Compound  Space group  Theory  Remark  Volume per atom [Å³ per atom]  measured
Ag-Cu-In compound Ag₂CuIn₄  C2/m  r2SCAN meta-GGA  -  21.1  -
Ca-Ag-Ga compound Ca₄Ag₂Ga  R3̄m  SevenNet-0 (machine-learned potential)  -  29.3  -
CuCd₂GaTe₃S  Cm  DFT (PBEsol)  -  27.9  -
Au-Cu-In compound AuCu₃In  Imma  r2SCAN meta-GGA  -  14.6  -
Ta-Mo-Ir-Co compound TaMoIr₃Co₃  Amm2  DFT (PBEsol)  -  13.1  -
Nb-Ir-Ga compound NbIr₅Ga₄  P4/mmm  r2SCAN meta-GGA  -  14.2  -
baryte (BaSO₄)  -  SevenNet-0+D3(BJ) (machine-learned potential)  -  14.7  volume 14.44 Å³/atom (diffraction)
Pd₅NiGeSi₂  Amm2  r2SCAN+rVV10  -  13.8  -
Cs2SnBr4I2  I4/mmm  PET-OMat-S+D3(BJ) (machine-learned potential)  -  39.0  -
TlAgSnFCl₅  Imm2  PET-MAD-S 1.6 (machine-learned potential)  -  28.5  -
Pt5NiGe4  Amm2  MACE-MPA-0 (machine-learned potential)  -  15.9  -
Cu3SbTe2Se2  C2  DFT (PBEsol)  -  24.6  -
Ta-Ir-Co compound TaIr₂Co  Ama2  r2SCAN meta-GGA  -  13.9  -
MnCr₂TeO₈  Cmmm  r2SCAN meta-GGA  not the ground state  10.1  -
La₂ZrScBiSb  Imm2  DFT (PBEsol)  -  28.0  -
Ga2V2O7  C2/m  r2SCAN meta-GGA  -  11.5  -
Si4CGe3  Cm  HSE06 hybrid DFT  -  18.2  -
Ga₃As₂Sb  Cmc2₁  HSE06 hybrid DFT  -  24.8  -
ordered FrBr₀.₄I₀.₆  C2/m  SOGGA  -  54.3  -
Yb₃LuO₄Cl₄  Pm  r2SCAN+D3(BJ)  -  18.0  -
Fe-Pd-Pt compound FePd₃Pt  Cm  HSE06 hybrid DFT  -  14.7  -
Mg-Tb compound MgTb  Pm3̄m  MACE-MPA-0 (machine-learned potential)  -  27.5  volume 26.96 Å³/atom (diffraction)
lead titanium oxide PbTiO₃  C2/m  HSE06 hybrid DFT  -  14.3  PbTiO3 (P4mm): volume 12.68 Å³/atom (298 K, diffraction)
La₃CSb  P6₃/mmc  r2SCAN meta-GGA  -  27.3  -